First-principles data

At the DFT-HSE06 level, CsTeO2F [Cm] shows a calculated minimum direct band gap of 3.21 eV and a calculated band gap with SOC of 3.21 eV.

According to TASK, La3Ti2Ge4N11 [P4bm] has a calculated VBM–CBM gap of 3.23 eV.

According to DFT-r2SCAN, Cs3AsTe3 [P213] has a ΔH$_{f}$ of -0.93 eV/atom.

According to DFT-r2SCAN, cubic Zr$_{6}$YN$_{8}$ [Fm$\bar{3}$m] has a hyperbolic bandwidth of 0.00 eV, a CIE 1976 a,b chroma of 25, a CIELAB lightness of 47, a CIELAB a* of 13, a b* color value (+ yellow, − blue) of -22 and a lowest plasma energy ħω_p over all polarisations of 4.97 eV.

According to DFT-HSE06, orthorhombic vanadium monoxide [Pbcm] has a calculated VBM–CBM gap of 3.35 eV.

When CaGeO3 (Pnma) is measured, the volume is 10.32 Å³/atom (diffraction). At the DFT-r2SCAN level, rhombohedral calcium metagermanate [R$\bar{3}$] shows an average volume per atom of 11.6 Å³/atom.

According to DFT-r2SCAN, orthorhombic SnRa(010) [Cmcm] has a vacuum work function of 1.75 eV.

According to DFT-r2SCAN, hexagonal Ni$_{3}$Co [P$\bar{6}$m2] has a calculated VBM–CBM gap of 0.00 eV.

At the DFT-r2SCAN level, tetragonal zinc germanium nitride [I$\bar{4}$2d] (temperature: 300, grain: 20) shows a lattice thermal conductivity κ$_{L}$ in the c direction at 300 K from the phonon BTE with the r2SCAN functional of 69.26 W/m-K.

According to DFT-r2SCAN, tetragonal Al$_{4}$ZnNi(110) [P4/nbm] (no spin) has a surface formation energy of 1.12 J/m2.

At the DFT-r2SCAN level, Tm5AsS5 [C2/m] shows a volumetric mass density of 7.31 g/cc, an E$_{compound}$ − E$_{competing}$ phases of 1 meV atom⁻¹ and a Fermi-level density of states of 0.24 per eV per atom.

At the DFT-r2SCAN level, rhombohedral Fe$_{5}$TiSi$_{4}$ [R$\bar{3}$m] shows a bulk elastic modulus of 266 GPa.

At the r²SCAN+rVV10 level, Cs2CdSnTe4 [I-42m] (temperature: 300) shows a LTC in the direction of easiest heat flow at 300 K from the phonon Boltzmann equation at the r2SCAN level of 1.37 W/m-K, an isotopically pure average lattice thermal conductivity at 300 K (r2SCAN, BTE) of 0.94 W/m-K, a four-phonon contribution to the total scattering rate of heat-carrying phonons at 300 K (BTE, r2SCAN) of 9.4 %, a Λ$_{50}$ at 300 K (phonon BTE, r2SCAN) of 15.3 nm, a BTE-calculated LTC along the a axis at 300 K using r2SCAN of 0.72 W/m-K and a lattice thermal conductivity along the b axis at 300 K (BTE, r2SCAN) of 0.72 W/m-K.

At the DFT-r2SCAN level, cubic Rh$_{2}$MgS$_{4}$ [Fd$\bar{3}$m] shows a bulk elastic modulus of 107 GPa.

According to DFT-r2SCAN, Nb2Mo [I4/mmm] has a total magnetic moment per atom of 0.00 μB/atom.

According to DFT-r2SCAN, tetragonal In$_{2}$CdGeN$_{4}$ [I$\bar{4}$] has an electronic dielectric permittivity ε$_{el}$ (r2SCAN meta-GGA) of 8.60.

At the r²SCAN+rVV10 level, tetragonal Sn$_{4}$CaTe$_{5}$(112) [I4/m] shows a surface formation energy of 0.39 J/m2.

According to r²SCAN+rVV10, MgHgAuAlO4 [P2/m] has a calculated VBM–CBM gap of 1.37 eV.

At the DFT-r2SCAN level, Mn2BeB7 [Pm] shows a largest local moment of 0.83 Bohr magnetons, a magnetic polarization J of 0.00 T, a magnitude of the spin polarisation P at the Fermi energy of 0.00 % and a ferromagnetic stabilization energy relative to the lowest competing magnetic order of -5.4 meV per magnetic atom.

At the DFT-r2SCAN level, trigonal Ti$_{5}$Al$_{4}$MgN$_{10}$ [P3m1] shows a ΔH$_{f}$ of -1.69 eV/atom.

According to DFT-r2SCAN, rhombohedral AlMn$_{4}$Si$_{3}$ [R3] has a ΔH$_{f}$ of -0.30 eV/atom.

At the an optimally tuned hybrid (PBE-based, with a spin-orbit correction) level, orthorhombic ordered In$_{0.25}$Ga$_{0.75}$N [Pmn2$_{1}$] shows a calculated band gap indirectness (E$_{dir}$ − E$_{g}$) from the optimally tuned hybrid of 0.00 eV.

At the optB86b-vdW level, tetragonal W$_{2}$Nb$_{3}$Ba$_{3}$O$_{15}$ [P4/m] shows a ΔH$_{f}$ of -2.87 eV/atom.

At the DFT-r2SCAN level, tetragonal Ga$_{2}$MoNb$_{5}$ [P$\bar{4}$m2] shows a total magnetic moment per atom of 0.00 μB/atom.